First-principles data

## LiMgAs (space group P4/nmm), (100) surface, 5.9 Å film
HSE06 results
electron work function: 3.78 eV

## NbSe2 (space group R-3m), sheet, 1 layer
LDA results
electron work function: 5.19 eV
experimental value: NbSe2 (P63/mmc): work function = 5.9 eV

## PtCuAl3 (space group P3m1, trigonal), (11-20)-oriented surface, t_film = 6.4 Å
LDA results
electron work function: 4.59 eV

## Hf2Zr2Te4Se3S, sheet
GGA-PBE results
electron work function: 5.03 eV

## FeB-type titanium monosilicide (space group Pnma, orthorhombic), (100)-oriented surface, t_film = 9.8 Å
GGA-PBE results
electron work function: 2.98 eV

## TaAl12 (space group Im-3, cubic), (001)-oriented surface, t_film = 3.8 Å
GGA-PBEsol results
electron work function: 4.29 eV

## hcp aluminium, (10-10)-oriented surface, t_film = 7.4 Å
PW91 results
electron work function: 4.48 eV
experimental value: Al (phase not stated): work function = 4.28 eV (polycrystal or average over low-index faces)

## L21 VMn2Al, (110)-oriented surface, t_film = 8.1 Å
GGA-PBEsol results
remark: doubtful
electron work function: 4.86 eV